First-principles data

PuPtGeH [P-6m2] by HSE06 => theoretical bandgap energy 0.00 eV
Sr<sub>3</sub>CuSb<sub>2</sub>O<sub>9</sub> [C2/m] by r2SCAN+U => copper 3d occupation number per atom 9.1, occupied Cu 3d band center relative to the valence band maximum -3.50 eV, antimony 5s occupation number per atom 0.6, occupied Sb 5s band center relative to the valence band maximum -8.61 eV, antimony 5p occupation number per atom 1.1, occupied Sb 5p band center relative to the valence band maximum -5.21 eV
Co5Ni [Cmmm] by r2SCAN => avg. Bader charge (Co) 0.04 e, avg. Bader charge (Ni) -0.22 e
Sr<sub>2</sub>Pd<sub>2</sub>Al [Fdd2] by r2SCAN => volume 24.7 Å³ per atom [measured: volume 24.52 Å³/atom (293 K, diffraction)]
AgIn<sub>3</sub>P<sub>2</sub>Se<sub>2</sub> [P-4m2] by r2SCAN+rVV10 shifted to the HSE06 gap => refractive index at 589 nm (E ⊥ c) 3.07, refractive index n<sub>c</sub> at 589 nm 3.19
Mg<sub>2</sub>Rh<sub>5</sub>B<sub>4</sub> [Fmmm] by r2SCAN => average atomic basin volume of magnesium from Bader analysis 6.4 Å^3, average atomic basin volume of rhodium from Bader analysis 18.5 Å^3, average atomic basin volume of boron from Bader analysis 9.0 Å^3
MgPdPt [Pnma] by r2SCAN => Drude plasma frequency 4.17 eV, r.m.s. Fermi speed 5.66 ×10⁵ m/s, interconnect figure of merit ρλ 17.3 ×10⁻¹⁶ Ω m², smallest intraband plasma frequency 3.84 eV, Drude plasma energy (maximum over directions) 4.54 eV, product of bulk resistivity and mean free path (ρ<sub>0λ</sub>) along the optimal axis 15.0 ×10⁻¹⁶ Ω m²
SnIr<sub>2</sub>S<sub>5</sub> [P2/m] by r2SCAN+rVV10 => average atomic basin volume of tin from Bader analysis 18.4 Å^3, average atomic basin volume of iridium from Bader analysis 16.1 Å^3, average atomic basin volume of sulfur from Bader analysis 20.9 Å^3